With r2SCAN+D4, we obtain for GaIn3Se4 [Pm, monoclinic] a computed minimum direct band gap of 0.733 eV.
Calculations on 1T-HfS2 [P-3m1] (-0.5% biaxial strain in the (0001) plane) with PBE0 yield a computed minimum direct band gap of 3.393 eV.
With HSE06@PBE, we obtain for Ge3Hf3N8 [P-6, hexagonal] (-3% biaxial strain in the (0001) plane, other dimensions held) a computed minimum direct band gap of 2.675 eV.
Calculations on NaCl-type BrTl (+2.4% uniaxial strain along [001], other dimensions held) with GW (G0W0 from LDA) yield a computed minimum direct band gap of 3.247 eV. When unstrained BrTl (Pm-3m) is measured, the smallest direct gap is 3.05 eV (optical).
Calculations on MoSeTe [P3m1, trigonal] (-1.5% biaxial strain in the (0001) plane) with PBE yield a computed minimum direct band gap of 0.691 eV.
Calculations on tetragonal InTe2Tl (+3% shear strain between [100] and [001]) with PBE yield a computed minimum direct band gap of 0.759 eV.
Calculations on cubic double perovskite Ba2NbO6Y with GW (G0W0 from PBE) yield a computed minimum direct band gap of 4.386 eV. Experimentally, Ba2NbO6Y (Fm-3m) has a band gap of 3.8 eV (powder, diffuse reflectance).
Calculations on AlAsIn2P2 [P3m1, trigonal] (-3% biaxial strain in the (0001) plane) with r²SCAN yield a computed minimum direct band gap of 1.347 eV.
With HSE06@PBE, we obtain for AsAu3S3 [R3c, rhombohedral] a computed minimum direct band gap of 2.214 eV.
With PBE0, we obtain for HgSTeZn [R3m, rhombohedral] (at 8 GPa) a computed minimum direct band gap of 1.389 eV.
Calculations on LuSe2Tl [R-3m, rhombohedral] (on the lattice of ScTlSe2) with HSE03 yield a computed minimum direct band gap of 2.463 eV.
With WC, we obtain for Mg3S4Zn [C2/m, monoclinic] (+1.2% biaxial strain in the (010) plane) a computed minimum direct band gap of 1.839 eV.
Calculations on Ga4Se3Te [P3m1, trigonal] (at 4 GPa) with r2SCAN+rVV10 yield a computed minimum direct band gap of 1.006 eV.
Calculations on S4SnTi [P3m1, trigonal] with HSE06 yield a computed minimum direct band gap of 1.365 eV.
With GW (G0W0 from PBE), we obtain for C2K2Pt [P-3m1, trigonal] a computed minimum direct band gap of 1.623 eV.
With LDA, we obtain for CdMgO4Zn2 [Pm, monoclinic] (+2% uniaxial strain along [001], other dimensions held) a computed minimum direct band gap of 0.677 eV.
Calculations on N2OZr2 [P1, triclinic] (-4.5% uniaxial strain along [001], other dimensions held) with PBE yield a computed minimum direct band gap of 1.895 eV.
With PBE, we obtain for CCdO [I2_12_12_1, orthorhombic] (+1% biaxial strain in the (001) plane) a computed minimum direct band gap of 0.187 eV.
With HSE06@PBE, we obtain for Cd2S3Zn [I-4m2, tetragonal] (+3% uniaxial strain along [100], other dimensions held) a computed minimum direct band gap of 2.106 eV.
Calculations on AlB7N8 [Imm2] (at 6 GPa) with LDA yield a computed minimum direct band gap of 2.592 eV.
With PBEsol, we obtain for a 2D form of O2W a computed minimum direct band gap of 1.960 eV.
With PBE, we obtain for Ba2Bi2O2Se3 [C2/m, monoclinic] (+1.5% uniaxial strain along [010], other dimensions held) a computed minimum direct band gap of 1.304 eV.
With mBJ, we obtain for BiO6Sr2Ta [Pmm2, orthorhombic] a computed minimum direct band gap of 3.170 eV.
Calculations on C2PbSi [R3m, rhombohedral] with PBE0@PBE yield a computed minimum direct band gap of 2.279 eV.